Calculations on Ca2Pb3O8 in C2/m, no. 12 with SevenNet-l3i5 (machine-learned potential) yield a bulk modulus K of 85 GPa.

Calculations on Ti2Co4AlIr in P4/mmm, no. 123 with MACE-MPA-0 (machine-learned potential) yield an isotropic shear modulus μ (Hill approximation) of 91.98 GPa, a Hill-averaged Young's modulus of 241.0 GPa, an elastic stiffness c11 of 303.1 GPa, an elastic stiffness c12 of 126.3 GPa, an elastic stiffness c13 of 190.4 GPa and an elastic stiffness c33 of 291.9 GPa.

With BLYP, we obtain for Ag3In in I4/mmm, no. 139 (ε_[001] = -0.8%, uniaxial) a V/N of 20.7 Å3/atom. Experiment gives unstrained Ag3In (Pm-3m) a volume of 17.79 Å³/atom (diffraction).

With r2SCAN, we obtain for CuGePSe in R3m a length of lattice vector a of 3.845 Å, a cell length c of 19.05 Å, a density of 5.026 g/cc, an average nearest-neighbour interatomic distance of 2.279 Å, a shortest bond length from Ge to its first coordination sphere of 2.359 Å and a longest Ge–X distance (X = first-shell neighbor) of 2.418 Å.

Calculations on MgZn7S7Se in P3m1 with PBEsol+D3(BJ) yield a V/N of 19.4 Å3/atom.

Calculations on FeRhPd2 in P4/mmm with PET-OMat-S (machine-learned potential) (remark: without LO-TO splitting) yield an ω_max(Γ) of 217 1/cm.

With PET-OMat-S (machine-learned potential), we obtain for Mg3Y4Ag in P4/mmm, no. 123 a V/N of 26.5 Å3/atom.

Calculations on Ti4NiAl5 in P4/mmm with HSE06 yield an electronic density of states near the Fermi level (within about 0.2 eV) of 0.457 states/eV per atom.

Calculations on KLuFeCl6 in P312 with SevenNet-l3i5 (machine-learned potential) (remark: without LO-TO splitting) yield an ω_max(Γ) of 260 1/cm.

With HSE06, we obtain for ScCsSe2 in R-3m a theoretical minimum direct band gap of 2.961 eV and a hole effective mass mh* harmonically averaged over directions of 0.407 m0.

Calculations on CsNaPdSi2 in P-6m2, no. 187 with PBEsol yield a CBM effective mass of 0.33 m0.

With LDA, we obtain for YCoGe2 in Cmcm a theoretical VBM–CBM gap of 0.00 eV.